Sn₅SSe₂Te₂ in I4mm by CAM-B3LYP+SOC (remark: doubtful) => computed band gap 2.43 eV
Ca₃Al₂Se₆ in R3 by HSE06 hybrid DFT => computed band gap 2.51 eV
Pt3TeS3Se2 in Cm by r2SCAN-L => computed band gap 0.00 eV
delafossite AgAlO₂ in R3̄m, (0001)-plane biaxial strain: +1% by r2SCAN meta-GGA => computed band gap 1.88 eV; vs experiment: unstrained AgAlO2 (3-layer polytype, R-3m): band gap 3.2 eV (powder, diffuse reflectance)
HgNO₂ in P2₁/c by DD-RSH-CAM+SOC => computed band gap 4.57 eV
RhSn2 in Fm-3m, -1% biaxial strain in the (001) plane by DFT (PBEsol) => computed band gap 0.00 eV; vs experiment: unstrained RhSn2 (C16, I4/mcm): band gap 0 eV (a metal, no gap)
ZrCo₂As₂ in I4/mmm, fixed ZrCo₂P₂ cell by HSE06 hybrid DFT => computed band gap 0.00 eV
Mg₂Ru₂O₈ClF in Cm by DFT (PBEsol) => computed band gap 0.00 eV
RbICl in P-1 by HSE06 hybrid DFT => computed band gap 2.88 eV
Sc₄Ge₂Br₃Cl in Cm, fixed Y₄Ge₂Br₃Cl cell by TM => computed band gap 0.36 eV
ZnSiO3 in Ibam by HSE06 hybrid DFT => computed band gap 5.40 eV
InAl₃P₃As in P3m1 by SCAN+rVV10 => computed band gap 1.71 eV
Pb2Sb2O4BrCl in Amm2, -1.6% uniaxial strain along [001] by DFT (PBEsol) => computed band gap 1.75 eV
LaScO₃ in R3̄, fixed LaYO₃ cell by r2SCAN meta-GGA => computed band gap 4.26 eV; vs experiment: unstrained LaScO3 (Pnma): band gap 6.0 eV (onset of optical conductivity)
HgZn₅S₄Te₂ in R3, +1.5% shear, axes [112̄0] and [0001] by SCAN0 => computed band gap 2.32 eV
ZnCN₂ in I4̄2d by r2SCAN+D3(BJ)-ATM => computed band gap 3.86 eV; vs experiment: band gap 4.32 eV (indirect gap)
Mg₂Zn₂SnPbO₈ in C2/m, fixed Mg₂Zn₂SnGeO₈ cell by r2SCAN+rVV10 => computed band gap 2.21 eV
LaGe2NbO8 in I-4m2 by DD-RSH-CAM => computed band gap 5.21 eV
WAu₅ in Cmmm, fixed WIr₅ cell by DFT (PBEsol) => computed band gap 0.00 eV
Ti₂Nb₃CN₄ in P6̄m2 by HSE06 hybrid DFT => computed band gap 0.00 eV
Cs₆Au₄BrCl in I4/mmm by DD-RSH-CAM => computed band gap 2.58 eV
WPtAu in I4mm by HSE06 hybrid DFT => computed band gap 0.00 eV
Ti₃AlCo₄ in Im3̄m by r2SCAN meta-GGA => computed band gap 0.00 eV
SrPd₂SiSb in I4mm by HSE12 => computed band gap 0.00 eV
In₃GaS₄ in Pm by HSE06 hybrid DFT => computed band gap 1.92 eV
K₂CdSiSe₄ in I4̄2m by HSE06 hybrid DFT => computed band gap 1.79 eV
4H-SiC in P63mc, -1% biaxial strain in the (11-20) plane by DD-r2SCANH => computed band gap 3.38 eV; vs experiment: unstrained SiC (4H polytype, P63mc): band gap 3.26 eV
Cs₂NiF₅ in P4/mmm by HSE06 hybrid DFT => computed band gap 3.75 eV
CsGeSbI₆ in P312, at 1 gigapascals by HSE06 hybrid DFT => computed band gap 2.98 eV
BaAg₃Ge in I4mm, fixed BaAg₃Pb cell by r2SCAN meta-GGA => computed band gap 0.00 eV
In₃GaAsSb₃ in Pm by SCAN0 => computed band gap 0.60 eV
PtZn₂In in I4̄m2, fixed PtAu₂In cell by r2SCAN meta-GGA => computed band gap 0.00 eV